Simulation summary

We ran MEAM (force field) on wurtzite AlN [P63mc] and found that its isotropic shear modulus μ (Hill approximation) is 70.18 GPa, its E_VRH is 191.6 GPa, its energy relative to zinc blende is -29.97 meV/atom, its Poisson's ratio (Voigt–Reuss–Hill average) is 0.365, its hardness (Vickers, empirical estimate) is 10.60 GPa and its aggregate compressional wave velocity VP is 10.06 km/s. In the lab, it shows a shear modulus of 130 GPa, a Young's modulus of 308 GPa (hexagonal, ceramic), a Poisson's ratio of 0.25 (ceramic, 298 K), a Vickers hardness of 12 GPa (wurtzite, ceramic, 298 K) and a longitudinal speed of sound of 10400 m/s (single crystal, thickness extensional mode).
When cubic Ga2RhLi [Fm-3m] is calculated with PBEsol, the formation enthalpy is -0.57 eV per atom.
We ran revPBE on a freestanding sheet of WNbS2Se2 (in-plane strain: +1.6%, biaxial) (remark: doubtful) and found that its vacuum work function is 5.38 eV.
We ran r2SCAN+rVV10 on cubic perovskite TiSrO3 and found that its theoretical Eg is 2.27 eV. When it is measured, the band gap is 3.2 eV (bulk).
When monoclinic Sb4Se3Te3 [Pm] is calculated with GLLB-SC, the effective mass of electrons is 0.33 mₑ.
We ran r2SCAN on trigonal TiK2F6 [P-3m1] and found that its average volume per atom is 14.4 Å^3/atom. In the lab, it shows a volume of 14.63 Å³/atom (diffraction).
When FeAl2O4 [Fd-3m] (+2.25% biaxial strain in the (001) plane) is calculated with PBEsol, the ρ_calc is 4.229 g/cm³, the average nearest-neighbor distance is 1.915 Å, the shortest Fe nearest-neighbour distance is 1.981 Å, the distance from iron to the furthest atom in its first coordination sphere is 1.981 Å and the strain along the (001) plane normal is -2.770 %. Experimentally, unstrained FeAl2O4 (spinel, Fd-3m) has a density of 4.26 g/cm³ (X-ray density from cell).
When rhombohedral LiAsF6 [R-3] is calculated with PBEsol, the average volume per atom is 12.2 Å^3/atom.
We ran SevenNet-l3i5 (machine-learned potential) on cubic ZnMn3C [Pm-3m] and found that its formation enthalpy is -0.10 eV per atom.
When rhombohedral GaSbSeTe2 [R3m] is calculated with PBE+D3(BJ), the density of states within about 0.2 eV of the Fermi energy is 0.184 states/eV per atom.
We ran r2SCAN on Si3GeC2 [Cc] (-1.2% biaxial strain in the (001) plane) and found that its lattice constant a is 5.739 Å, its b-axis length is 9.964 Å, its unit cell dimension c is 5.744 Å, its ρ_calc is 3.856 g/cm³, its average nearest-neighbor distance is 1.964 Å and its shortest Si nearest-neighbour distance is 1.892 Å.
When tetragonal Mg3Sn2As2O2 [I4/mmm] is calculated with PBEsol, the average volume per atom is 17.6 Å^3/atom.
We ran WC on orthorhombic VMoTiN3 [Imm2] (pressure: 3 GPa) and found that its density of states within about 0.2 eV of the Fermi energy is 0.622 states/eV per atom.
We ran r2SCAN on In2Ga2AlSb5 [R3m] (+1.5% biaxial strain in the (0001) plane) and found that its theoretical Eg is 0.00 eV.
We ran PBEsol on tetragonal MnSrSi2 [I4/mmm] (pressure: 4 GPa) and found that its density of states within about 0.2 eV of the Fermi energy is 0.667 states/eV per atom, its spin polarization P close to the Fermi level is -30.06 % and its highest spin moment of any atom is 1.996 Bohr magnetons.
When trigonal GeTi3O8 [P312] (-3% uniaxial strain parallel to [0001]) is calculated with PET-OMat-S+D3(BJ) (machine-learned potential), the average volume per atom is 22.1 Å^3/atom.
We ran SCAN on monoclinic VSnSe4 [Pc] (remark: doubtful: it includes the strain energy of another functional's geometry) and found that its formation enthalpy is -0.38 eV per atom.
When tetragonal Bi2SnTe4 [I-4m2] (pressure: 3 GPa) is calculated with GFN1-xTB (tight binding), the average volume per atom is 29.2 Å^3/atom.
We ran rigid-ion Morse (force field) on rutile SnO2 [P42/mnm] (remark: without LO-TO splitting) and found that its top zone-centre optical mode is 857 1/cm. Measurements on it find a highest zone-centre phonon of 781 cm⁻¹ (Raman).
We ran PET-OMat-S (machine-learned potential) on trigonal Mo2W [P-3m1] and found that its average volume per atom is 15.9 Å^3/atom.
We ran CHGNet 0.3.0 (machine-learned potential) on L12 Ru3Nb and found that its average volume per atom is 15.0 Å^3/atom.
When tetragonal PbZnO2 [P4mm] (+1% uniaxial strain parallel to [100]) is calculated with optB88-vdW, the average volume per atom is 16.3 Å^3/atom.
We ran PBE on orthorhombic NbTaN2 [Pmc21] and found that its lattice constant a is 3.204 Å, its b-axis length is 5.726 Å, its unit cell dimension c is 5.678 Å, its ρ_calc is 9.623 g/cm³ and its average nearest-neighbor distance is 2.054 Å.
When monoclinic Ni3FeB4 [Cm] is calculated with PBEsol, the formation enthalpy is -0.36 eV per atom.
We ran PBE on tetragonal WTaTe8 [P422] (-0.5% uniaxial strain parallel to [001]) and found that its density of states within about 0.2 eV of the Fermi energy is 0.384 states/eV per atom, its energy difference ΔE with respect to the unstrained lattice is 0.290 meV/atom and its σ (uniaxial, tension positive) is -0.454 GPa.
When trigonal MnCdTe2 [P-3m1] is calculated with PBEsol, the formation enthalpy is -0.08 eV per atom.
We ran GLLB-SC on Ge3Hf3N8 [P-6] (+2% biaxial strain in the (0001) plane) and found that its theoretical Eg is 3.11 eV.
When orthorhombic NiBaKO3 [Cmce] is calculated with PBE+U, the magnetization M is 0.00 μB per atom.
We ran PBEsol on orthorhombic Ge3Si5 [Pmm2] ((001)-plane biaxial strain: +4.5%) (remark: without LO-TO splitting) and found that its top zone-centre optical mode is 441 1/cm.
When cubic HgSb3 [Pm-3m] (keeping the HgBi3 lattice) is calculated with MACE-MPA-0 (machine-learned potential) (remark: without LO-TO splitting), the top zone-centre optical mode is 42 1/cm.
When La2PtSi6 [Amm2] (-2.4% biaxial strain in the (001) plane) is calculated with PBE, the density of states within about 0.2 eV of the Fermi energy is 0.344 states/eV per atom.
We ran PBE on Li2TaNbO6 [C2] (+1.5% uniaxial strain along [010], other dimensions held) (remark: doubtful) and found that its effective mass of electrons is 3.94 mₑ.